First-principles data

* AlBNSb (P-6m2, hexagonal), at the lattice parameters of AlBNAs: PET-MAD-S 1.6+D3(BJ) (machine-learned potential) (remark: doubtful: it relaxed to a cell whose proportions differ from the given one's by over 8%; without LO-TO splitting) highest optical phonon frequency at Γ 1169 1/cm
* Cs3AuS (P63/mmc, hexagonal): SevenNet-l3i5 (machine-learned potential) (remark: doubtful: it relaxed to a cell whose proportions differ from the given one's by over 8%; without LO-TO splitting) highest optical phonon frequency at Γ 233 1/cm
* 2H-silicon carbide (P63mc, hexagonal): r²SCAN (remark: without LO-TO splitting) highest optical phonon frequency at Γ 847 1/cm; vs lab value: SiC (3-layer polytype, F-43m): highest zone-centre phonon = 795 cm⁻¹ (Raman)
* Ag2AuIn (Fm-3m): PET-OMat-S (machine-learned potential) (remark: without LO-TO splitting) highest optical phonon frequency at Γ 129 1/cm
* Pb2SnTiO6 (R3m, rhombohedral): PBE (remark: without LO-TO splitting) highest optical phonon frequency at Γ 739 1/cm
* ScB2AlN4 (P-42m, tetragonal): MACE-MPA-0+D3(BJ) (machine-learned potential) (remark: without LO-TO splitting) highest optical phonon frequency at Γ 889 1/cm
* titanium disulfide (P-3m1, trigonal), (0001) biaxial strain, ε = -1.2%: GFN1-xTB (tight binding) (remark: doubtful: it relaxed to a cell whose proportions differ from the given one's by over 8%; without LO-TO splitting) highest optical phonon frequency at Γ 316 1/cm
* ZrSnCl8 (P2): PET-OMAD-S+D3(BJ) (machine-learned potential) (remark: without LO-TO splitting) highest optical phonon frequency at Γ 398 1/cm
* hafnium titanate (I-4m2, tetragonal), uniaxial strain ∥ [001]: +2%: RPBE (remark: without LO-TO splitting) highest optical phonon frequency at Γ 648 1/cm
* Al4AsSb3 (P3m1, trigonal): PET-MAD-S 1.6 (machine-learned potential) (remark: without LO-TO splitting) highest optical phonon frequency at Γ 352 1/cm
* SrHfP2 (R-3m, rhombohedral), under an applied pressure of 1.5 GPa: SevenNet-l3i5 (machine-learned potential) (remark: without LO-TO splitting) highest optical phonon frequency at Γ 307 1/cm
* Pb3C2Ge (P3m1, trigonal): PET-MAD-S 1.6 (machine-learned potential) (remark: without LO-TO splitting) highest optical phonon frequency at Γ 467 1/cm